Simulation summary

Q: What does PBEsol give for BaLaCu2O5 (P4/mmm)?
A: The atomic volume is 12.8 Å³ per atom.

Task: estimate the r2SCAN+rVV10 result for Pb3(PO4)2 (C2/m).
Answer: atomic volume 14.9 Å³ per atom
As measured, Pb3(PO4)2 (C2/c) has a volume of 13.93 Å³/atom (diffraction).